Simulation summary

GAM run on Rb2P2MnS6 [P21/c], (010) surface, 12.2 Å film finished: magnetization M = 0.45 μB/atom
r2SCAN+rVV10 run on tetragonal MnPdNiGa (100) surface [I-4m2, #119], 7.6 Å thick finished: magnetization M = 1.19 μB/atom
HSE06 run on Fe2Co3Ni4 [C2/m], (001) surface, 10.5 Å film finished: magnetization M = 1.70 μB/atom
PBEsol run on orthorhombic VNbO4 (100) surface [Cmm2, #35], 6.6 Å thick finished: magnetization M = 0.27 μB/atom
r²SCAN run on monoclinic NiSiO3 (001) surface [C2/c, #15], 7.3 Å thick finished: magnetization M = 0.40 μB/atom
PBEsol run on orthorhombic HfMoO4 (100) surface [Cmmm, #65], 6.7 Å thick finished: magnetization M = 0.00 μB/atom
PBEsol run on MnFe2Ni4Ga [Amm2] finished: magnetization M = 1.23 μB/atom
PBEsol+SOC run on PbFCl-type NdSF finished: magnetization M = 0.99 μB/atom
MS-B86bl run on tetragonal UPTe [I4/mmm, #139] finished: magnetization M = 0.52 μB/atom [measured: saturation moment per atom = 0.4567 μB (5 K, spontaneous moment from easy-axis magnetisation)]
optPBE-vdW run on Cu8Ti2Pt [C2/m] finished: magnetization M = 0.08 μB/atom
r²SCAN run on PdNi3 [R-3m] finished: magnetization M = 0.64 μB/atom [measured: Ni0.75Pd0.25 (alloy, Fm-3m): saturation moment per atom = 0.59 μB]
r²SCAN run on orthorhombic Cr5Fe3 (010) surface [Cmmm, #65], 9.9 Å thick (remark: doubtful) finished: magnetization M = 1.09 μB/atom